Compound	Symmetry	Functional	Result	lab value
BaSb2O6	P-31m	r2SCAN meta-GGA	atomic volume 15.8 A^3/atom	volume = 15.59 Å³/atom (294 K, diffraction)
perovskite GaPrO$_{3}$	-	r2SCAN+rVV10	calculated density 7.39 g/cm³; energy relative to competing phases -30 meV atom⁻¹	density = 7.399 g/cm³ (perovskite, from unit-cell volume)